Simulation summary

Compound & Space group & Case & measured & Theory & Remark & Result \\
\hline
W & Im-3m & (110) surface, 11.2 Å film & work function = 5.25 eV (bcc, (110) face, thermionic emission) & GGA-PBE & - & E_vac − EF 4.8 eV \\
(0 0 1)-oriented rock-salt scandium bismuthide surface & Fm3̄m, No. 225 & 18.0 Å thick film & - & GGA-PBE & - & E_vac − EF 4.1 eV \\
lithium zinc antimonide & Pmmn, No. 59 & Ge replacing Sb (Ge_Sb), 25% Ge doping, +0.5% biaxial strain in the (100) plane & - & GGA-PBE & - & a 4.169 Å; lattice parameter b 4.329 Å; unit-cell edge length c 6.815 Å; average distance from the impurity site to the 9 nearest atoms 2.821 Å; volume change per atom -3.368 % \\
(1 1 0)-oriented rock-salt lutetium monosulfide surface & - & 11.3 Å thick film & - & WC & doubtful & DOS near EF (about ±0.2 eV) 0.407 states/eV per atom \\
Sc₂AlInO₆ & R3, No. 146 & - & - & GGA-PBE & - & ΔHf -2.9 eV per atom \\
potassium lutetium sulfide & R3̄m, No. 166 & - & optical gap = 4.03 eV (at room temperature, by photoluminescence excitation, on Eu-doped single-crystalline platelets) & HSE06@PBE & - & calculated largest Eg near the Fermi energy 3.537 eV; calculated occupied-unoccupied gap 3.537 eV \\
TbLaTe₆ & Amm2, No. 38 & freestanding sheet, 1 layer thick & - & PBE+D3(BJ) & not the ground state; doubtful & E_vac − EF 4.8 eV \\
(1 1 0)-oriented zinc-blende indium nitride surface & - & 8.9 Å thick film & InN (P63mc): electron affinity = 5.8 eV (approximate) & LDA & - & E_vac − E_CBM 5.2 eV \\
CoPdAs & Pnma & - & - & GGA-PBE & - & mean atomic volume 14 Å3/atom \\
SmScIr4 & F-43m & - & - & r²SCAN & doubtful: it includes the strain energy of another functional's geometry & ΔHf -0.6 eV per atom \\
BiSbSe₃ & R3m, No. 160 & freestanding sheet, 2-layer slab & - & LDA & doubtful & E_vac − E_CBM 5.3 eV \\
Al2O3 & - & (100) film, about 12 Å thick & - & GGA-PBE & - & a 2.950 Å; lattice parameter b 5.689 Å; mean NN distance 1.802 Å; geometric thickness (center to center of the outermost atoms) 9.673 Å \\
(0 0 1)-oriented bcc iron surface & - & 4.2 Å thick film & work function = 4.67 eV ((001) face) & GGA-PBE & - & E_vac − EF 3.8 eV \\
niobium carbide & F4̄3m, No. 216 & neutral vacant C site (Va_C), 32-atom simulation cell & - & GGA-PBEsol & - & mean outward relaxation of the nearest neighbours around the defect -0.026 Å; largest host-atom relaxation distance 0.075 Å \\
(1 0 0)-oriented CdBe₄Se₅ surface & I4̄m2, No. 119 & 3.7 Å thick film & - & GGA-PBEsol & - & E_vac − E_CBM 3.0 eV \\
(112̄0)-oriented SnSi₃ surface & R3m, No. 160 & 4.0 Å thick hydrogen-passivated film & - & HSEsol & - & calculated electronic band gap 2.7 eV \\